Calculations on CGe2Si5 (P3m1) (+0.75% shear deformation between [11-20] and [1-100]) with HSE06 hybrid DFT yield an energy relative to the unstrained cell of 0.194 meV/atom and a shear stress of 0.483 GPa. With DFT (PBEsol), we obtain for ordered Cd0.25Hg0.75S (I-42m) a volume of 25 Å³ per atom. Experiment gives InTaO4 (P2/c) a volume of 11.98 Å³/atom (diffraction). Calculations on indium tantalum oxide (InTaO4) (C2/m) with r2SCAN meta-GGA yield a volume of 14 Å³ per atom. With DFT (PBEsol), we obtain for c-BAs ((110)-plane biaxial strain: +2%) an energy relative to the unstrained cell of 11.63 meV/atom and a mean in-plane stress, positive in tension of 6.663 GPa. With r2SCAN meta-GGA, we obtain for ordered Sc0.4Al0.6N (Imm2) a lowest optical phonon at the zone centre (negative if imaginary) of 159.1 cm⁻¹, a mean electronic relative permittivity of 5.254 and a long-wavelength refractive index (mean over directions) of 2.292. In the lab, unstrained NiSi2 (Fm-3m) shows a resistivity of 50 μΩ cm (approximate). Calculations on fluorite-type NiSi2 (uniaxial strain ε = +3% along [110]) with DFT (PBEsol) yield a resistivity at 300 K of 11 μΩ cm. With rVV10, we obtain for ZrIr2SSe5 (Cm) (pressure: 1.5 GPa) a lowest optical phonon at the zone centre (negative if imaginary) of 64.13 cm⁻¹. Calculations on BaCoAsO6 (P312) (keeping the BaRhAsO6 lattice) with r2SCAN meta-GGA yield a net moment of 0.2 μB per atom.